Calculated properties

Formula & Space group & System & Functional & Remark & Electron affinity (EA) [eV] & measured \\
\hline
ordered InP₀.₅As₀.₅ & P3m1, trigonal & (112̄0) face, t_film = 4.3 Å & HSE03 & - & 3.36 & - \\
barium tetrafluorostannate & - & neutral vacancy on the Sn sublattice (VSn) in a sheet, 24-atom supercell & HSE06@PBE & - & 3.71 & - \\
NaNCO & R3m & (11-20) surface, 6.9 Å film & DFT (PBE) & - & 1.50 & - \\
fluorite CdF2 & Fm-3m & (110) surface, 3.8 Å film & DFT (LDA) & - & 5.17 & CdF2 (fluorite, Fm-3m): electron affinity = 4 eV (single crystal, photoemission yield) \\
Sc3AlIn2N6 & C2/m & (100) surface, 14.1 Å film & DFT (PBE) & - & 3.49 & - \\
wurtzite ZnO & P63mc & (10-10) surface, 11.4 Å film & DFT (PBE) & - & 4.92 & electron affinity = 4.6 eV ((10-10) face) \\
Al2AsSb & P-4m2 & (100) surface, 14.8 Å film & DFT (PBE) & - & 4.34 & - \\
Ca2NH & P-3m1 & (11-20) surface, 10.4 Å film & LAK & - & 1.89 & - \\
scotlandite (lead sulfite) & - & (0 1 0) face, t_film = 5.4 Å & PBE+rVV10L & - & 2.87 & - \\
β-silicon nitride & P6₃/m, hexagonal & (0001) face, t_film = 5.8 Å & RPBE & - & 3.67 & Si3N4 (amorphous): electron affinity = 2.1 eV \\
Sc₃BiSe₂S₄ & - & atomically thin sheet & DFT (LDA) & doubtful & 5.35 & - \\
PdLi₂O₂ & Immm, orthorhombic & (0 1 0) face, t_film = 3.8 Å & DFT (PBE) & - & 2.63 & - \\
SnGeSb₂Te₅ & Cm, monoclinic & (0 1 0) face, t_film = 12.4 Å & DFT (PBE) & - & 4.00 & - \\
Rb2S3 & Cmc21 & (100) surface, 15.1 Å film & PBE+D3(BJ) & - & 2.66 & - \\
hexagonal-diamond germanium & - & (101̄1) face, 17.1 Å slab, dangling bonds saturated with H & MS2 & - & 3.89 & - \\
rock-salt ScN & Fm-3m & (001) surface, 11.3 Å film & PW91 & - & 3.27 & - \\
Ga₃AsSb₂ & P3m1, trigonal & (112̄0) face, t_film = 8.5 Å & DFT (PBE) & - & 3.74 & - \\
silica & Pna2₁, orthorhombic & (1 0 0) face, t_film = 10.2 Å & RPBE & - & 4.34 & SiO2 (amorphous): electron affinity = 0.9 eV (298 K) \\
ordered Cd₀.₅Hg₀.₅S₀.₅Se₀.₅ & R3m, rhombohedral & (112̄0) face, t_film = 6.4 Å & DFT (PBEsol) & - & 4.46 & - \\
Pb₃SSeTe & P3m1, trigonal & (112̄0) face, t_film = 8.9 Å & DFT (r2SCAN) & - & 3.52 & - \\
ordered CdS₀.₅Se₀.₅ & P3m1, trigonal & (112̄0) face, t_film = 8.4 Å & DFT (PBEsol) & - & 4.26 & - \\
GeSiO4 & P21/c & (001) surface, 9.4 Å film & DFT (PBE) & - & 4.47 & - \\
NaLaO2 & R-3m & (11-20) surface, 5.4 Å film & HSE06@PBE & - & 1.33 & - \\
zinc selenide & P4/nmm, tetragonal & atomically thin sheet, 4 ML & PBE+D3(BJ) & - & 3.96 & ZnSe (F-43m): electron affinity = 4.09 eV (approximate value) \\